* Rb2BaSn2Se4 (space group C2/m), selenium-site antimony (6-fold site), 1 in every 12 substituted: DFT (PBEsol) energy of substitution 1.78 eV
* VIr2Te4Se2 (space group Cm): DFT (PBEsol) formation energy from the elements -0.30 eV/atom
* Sn2Ge4SeTe5 (space group Pm): SCAN calculated electronic gap between occupied and empty levels 0.036 eV
* YSc4Ir5 (space group P4/mmm): r2SCAN+rVV10 formation energy from the elements -1.05 eV/atom
* SnGe4SSe4 (space group R3m), (11-20) surface, 3.9 Å film: DFT (r2SCAN) ionization potential (IP) 5.04 eV
* Fe4CoGa (space group P4/mmm), (110) surface, 8.1 Å film: hybrid DFT (HSE06) (remark: doubtful: the cells may be in different spin or electronic states, so their differences needn't come from the stated change) DOS near E_F (about ±0.2 eV) 0.273 states/eV per atom, spin polarization ratio near the Fermi energy -7.37 %, max. atomic spin moment m_s 3.277 μB
* TaRh2(001) surface (space group Pnma), film thickness 8.2 Å: r2SCAN+SOC (remark: doubtful: it includes the strain energy of another functional's geometry) surface energy γ 2.43 J/m²
* ScAg3AsPO8 (space group Cm): SevenNet-l3i5 (machine-learned potential) average volume per atom 13.7 Å³ per atom
* ordered Mg0.5Zn0.5O (space group Pmc21): rigid-ion Morse (force field) average volume per atom 11.8 Å³ per atom
* LaCo3CuC (space group P6/mmm), carbon-site phosphorus, 1 in every 6 substituted: DFT (r2SCAN) DOS near E_F (about ±0.4 eV) 0.695 states/eV per atom
* Cu2HgGeSe2Te2(110) surface (space group Fmm2), film thickness 8.9 Å: DFT (r2SCAN) nearest-neighbor distance averaged over all atoms 2.452 Å, extent of the slab's atomic coordinates along the surface normal 8.526 Å, shortest interatomic distance 2.319 Å
* wurtzite-derived magnesium germanium nitride, nitrogen-site phosphorus (site 2 of 2), 1 in every 16 substituted: DD-r2SCANH calculated largest spacing between adjacent energy levels near the Fermi level 4.187 eV, calculated electronic gap between occupied and empty levels 4.187 eV [experiment: MgGeN2 (Pna21): band gap = 4.28 eV (film, optical transmittance)]
* NiCu2Sn4(10-11) surface (space group R-3m), film thickness 10.8 Å: HSE12s calculated band gap 0.00 eV
* scandium aluminate (space group P21/m): DFT (PBEsol) Debye temperature (elastic) 677.9 K
* AgCrTeF2 (space group P2/m): hybrid DFT (HSE06) DOS near E_F (about ±0.4 eV) 0.140 states/eV per atom, spin polarization ratio near the Fermi energy 42.24 %, max. atomic spin moment m_s 2.993 μB
* face-centered cubic thulium: DFT (r2SCAN) DOS near E_F (about ±0.2 eV) 7.552 states/eV per atom, Fermi velocity averaged over the Fermi surface 0.656 10⁵ m/s, spin polarization ratio near the Fermi energy -73.57 %, max. atomic spin moment m_s 1.464 μB [experiment: Tm (phase not stated): ordered moment = 7 μB (for Tm, 4.2 K, neutron diffraction)]
* Sc2AgAl2 (space group P4/mbm), neutral silver-on-scandium antisite defect, 30-atom supercell: HSE03 DOS near E_F (about ±0.4 eV) 0.553 states/eV per atom
* Ti2Nb6GaB7 (space group Fmm2), middle dopant pair: hybrid DFT (HSE06) (remark: doubtful: it includes the strain energy of another functional's geometry) energy of the pair relative to the two isolated defects -0.292 eV
* ordered Ta0.2Nb0.8Mn(101) surface (space group P4/mmm), film thickness 11.9 Å: hybrid DFT (HSE06) calculated band gap 0.00 eV
* Sc5AgS8 (space group F-43m): hybrid DFT (HSE06) calculated band gap 2.45 eV
* PtCu5Zn6(001) surface (space group Immm), film thickness 17.2 Å: DFT (PBEsol) DOS near E_F (about ±0.2 eV) 0.338 states/eV per atom
* wolframite-type gallium tantalate (space group P2/c), oxygen-site hydrogen (next to 2 Ga and 1 Ta), 1 in every 16 substituted: DFT (PBEsol) energy of substitution 5.30 eV
* Li3H3N2 (space group Pm): DFT (PBEsol) a 3.672 Å, unit cell dimension b 3.389 Å, c-axis length 5.130 Å
* Li3Tl2Br5(010) surface (space group C2/m), film thickness 6.3 Å: DFT (LDA) ionization potential (IP) 6.05 eV
* La2PbI2 (space group R-3m), neutral lanthanum vacancy, 35-atom supercell: r2SCAN+D3(BJ) mean outward displacement of first-shell atoms from the defect site -0.049 Å, greatest distance moved by any host atom 0.194 Å
* NaInSe2 (space group R-3m), indium-site silicon, 1 in every 7 substituted: DFT (LDA) calculated largest spacing between adjacent energy levels near the Fermi level 0.683 eV, calculated electronic gap between occupied and empty levels 0.000 eV
* BaAl4O7 (space group C2/c), neutral oxygen vacancy (site 3 of 4), 48 atoms per supercell, pure elements as reference: BEEF-vdW (remark: doubtful: it includes the strain energy of another functional's geometry) formation energy E_f 6.00 eV
* ordered MoSi0.5Ge1.5 (space group Cm), neutral silicon vacancy, 36 atoms per supercell, pure elements as reference: DFT (LDA) (remark: doubtful: it includes the strain energy of another functional's geometry) formation energy E_f 2.55 eV
* Nb2PtPd9 (space group P4/mmm): MS2 DOS near E_F (about ±0.4 eV) 0.484 states/eV per atom
* Zr2Pt2Ga(100) surface (space group C2/c), film thickness 17.7 Å: MS-PBEl electron work function 3.74 eV
* AlInB4SbAs5 (space group Cm): BEEF-vdW (remark: doubtful: it includes the strain energy of another functional's geometry) formation energy from the elements 0.22 eV/atom
* gallium(II) sulfide (space group R-3m), sulfur-site iodine, 1 in every 14 substituted: SevenNet-l3i5 (machine-learned potential) (remark: doubtful: it includes the strain energy of another functional's geometry) energy of substitution 0.65 eV